Simulation summary

DFT-r2SCAN gives LuY2H4 [#166] a net moment of 0.06 μB per atom.

DFT-HSE06 gives CuInTeS [#24] a calculated least direct gap of 0.81 eV.

r2SCAN+U predicts that WICl2 [#43] has an energy of formation of -0.77 eV per atom.

r2SCAN+rVV10 predicts that BaSm2Te4 [#62] has a density of 6.16 g/cm³ and an energy above competing phases of -20 meV/atom.

DFT-HSE06 predicts that TlPbLaSe6 [I422] has a calculated least direct gap of 1.53 eV.

DFT-HSE06 predicts that Cd4SbI5 [#8] has a calculated band gap of 2.34 eV.

DFT-r2SCAN predicts that RhInSn [F-43m] has an energy of formation of -0.41 eV per atom.

DFT-r2SCAN predicts that Li6NI3 [#87] has a net moment of 0.00 μB per atom.

rev-vdW-DF2 gives NaSbS2 [#9] an energy of formation of -0.72 eV per atom.

r2SCAN+U predicts that LiV4O5 [#87] has a largest atomic moment of 2.00 μB, a magnetisation of 0.00 T, a size of the spin polarisation at Fermi level of 0.0 % and a lead of parallel spins over the best other order of -234.3 meV per magnetic atom.

DFT-r2SCAN predicts that LaNb2VO6 [#1] has a density of 5.98 g/cm³ and a cohesive energy of 6.78 eV/atom.

DFT-PBE gives MgNi2Ga [#225] a volume of 13.0 Å³ per atom.

Measurements on Zn3Ga2Te6 (alloy, F-43m) find a band gap of 1.53 eV (300 K, handbook value). DFT-HSE06 gives Zn3Ga2Te6 [#5] a calculated band gap of 1.52 eV.

DFT-r2SCAN predicts that LiMnIO6 [#149] has a largest atomic moment of 2.47 μB, a magnetisation of 0.00 T and a lead of parallel spins over the best other order of -6 meV per magnetic atom.

DFT-r2SCAN gives Re2CoRu [#25] a bulk modulus of 328 GPa.

r2SCAN+U+rVV10 gives double perovskite Cs2NaFeCl6 a spin polarisation of a current along its best direction of 0.0 %, a largest altermagnetic splitting of 0.00 eV and a mean altermagnetic splitting of 0.000 eV.

DFT-r2SCAN predicts that BaIr2Zn3 [#191] has a bulk modulus of 108 GPa.

r2SCAN+rVV10 predicts that YAuS2 [R-3m] has a net moment of 0.00 μB per atom.

DFT-r2SCAN gives CaTiGeO5 [#15] a volume of 12.1 Å³ per atom.

DFT-PBE gives Pb3GeO5 [#4] a density of 7.85 g/cm³, an energy above competing phases of 26 meV/atom and a cohesive energy of 4.43 eV/atom.

DFT-r2SCAN gives KTiO2 [#166] a calculated band gap of 0.00 eV.

DFT-r2SCAN predicts that CaLu2HfO6 [#31] has a density of 9.23 g/cm³, an energy above competing phases of 108 meV/atom and a cohesive energy of 7.06 eV/atom.

r2SCAN+rVV10 predicts that Mn3Br8 [R-3m] has a density of 4.55 g/cm³, a cohesive energy of 3.02 eV/atom and a states at Fermi level of 0.688 per eV per atom.

DFT-r2SCAN predicts that CaBeAs2 [P21/m] has a volume of 19.2 Å³ per atom.

r2SCAN+rVV10 gives RbKBiAs [#19] a net moment of 0.00 μB per atom.

DFT-r2SCAN gives Pb2MnO4 [#135] a net moment of 0.00 μB per atom.

DFT-PBE predicts that U4Tc7Ge6 [#229] has an energy of formation of -0.44 eV per atom.

r2SCAN+rVV10 gives KBiHfS4 [#8] a density of 4.63 g/cm³, an energy above competing phases of 18 meV/atom and a cohesive energy of 4.51 eV/atom.

r2SCAN+rVV10 gives K5GaTi2O8 [#2] (nonmagnetic calculation) a calculated band gap of 3.00 eV.

DFT-PBE gives A15 V3Sn [#223] a bulk modulus of 163 GPa.

DFT-PBE predicts that Ca2CrWO6 [#14] has a net moment of 0.20 μB per atom.

DFT-r2SCAN predicts that Mn2Rh4Se3S5 [#6] has a density of 6.01 g/cm³, an energy above competing phases of 53 meV/atom and a cohesive energy of 4.29 eV/atom.